DFT results

| crystal | symmetry | case | functional | theoretical VBM–CBM gap [eV] | expt. |
|---|---|---|---|---|---|
| LiBaLaWO6 | I-4 | - | hybrid DFT (HSE06) | 4.69 | - |
| Mn3P2 | P42/nmc | - | DFT (r2SCAN) | 0.45 | - |
| PdICl | P-1 | - | r2SCAN+rVV10 | 0.58 | - |
| Rh2O3(II) | - | - | DD-r2SCANH with spin-orbit coupling | 1.67 | Rh2O3 (I, R-3c): band gap 1.4 eV |
| Pb2InTaO6 | Fm-3m | - | hybrid DFT (HSE06) | 3.73 | - |
| LiLaTa2O7 | I-4m2 | - | hybrid DFT (HSE06) | 3.85 | - |
| KSnP | R-3m | - | HSEsol | 1.35 | - |
| Mn3O4 | Cmcm | - | r2SCAN+U | 0.00 | - |
| spinel Y2MgS4 | Fd-3m | - | hybrid DFT (HSE06) | 2.78 | Y2MgS4 (phase not stated): band gap 2.38 eV (monoclinic) |
| ordered Rb0.5K0.5NbO3 | Imm2 | spin polarization neglected | r2SCANh | 3.47 | - |
| Rb2BeHfO4 | I-4 | - | hybrid DFT (HSE06) | 5.23 | - |
| AlSCl | Pca21 | - | DD-RSH-CAM | 7.08 | - |
| CuNi2O3 | Cmcm | - | r2SCAN+U | 1.18 | - |
| Fe3UO6 | R-3 | - | hybrid DFT (HSE06) | 0.87 | - |
| LiSnN | R3m | - | DFT (r2SCAN) | 1.36 | - |
| NaBaAs | P63mc | - | r2SCAN+rVV10 | 1.03 | - |
| BiRuF6 | R-3 | - | DFT (r2SCAN) | 0.81 | - |
| MnMo2O8 | P-1 | - | r2SCAN+U | 1.70 | - |
| Sr3Nb2O8 | R-3m | - | hybrid DFT (HSE06) | 5.82 | - |
| CoZn2Ga2 | Pn-3m | - | DFT (r2SCAN) | 0.00 | - |
| Rb2C2O4 | Pbam | - | hybrid DFT (HSE06) | 4.69 | - |
| ordered GeSe0.5S0.5 | P63mc | - | r2SCAN+rVV10 | 0.31 | GeSe0.5S0.5 (alloy, Pnma): band gap 1.38 eV (polarised absorption and photoreflectance) |
| TlAuCl2 | I4/mcm | start: r²SCAN | GW (G0W0@r2SCAN) | 2.79 | - |
| YNiAl4 | Cmcm | - | DFT (r2SCAN) | 0.00 | - |
| TlPbBrCl2 | Cmcm | - | r2SCAN+rVV10 | 2.79 | - |
| ordered Cd0.5Zn0.5S | I-42d | - | HSE06 with spin-orbit coupling | 2.62 | - |
| Sr2MgSb2 | Ibam | - | DFT (PBE) | 0.97 | - |
| MgTeO3 | R-3 | - | hybrid DFT (HSE06) | 4.59 | - |
| CsTlF4 | P4/mmm | - | hybrid DFT (HSE06) | 3.86 | - |
| TlF2 | P4/mmm | - | hybrid DFT (HSE06) | 1.98 | - |
| Lu2RhAl2 | Immm | - | DFT (PBE) | 0.00 | - |
| KAg2CaTe4 | I4mm | - | DFT (r2SCAN) | 0.00 | - |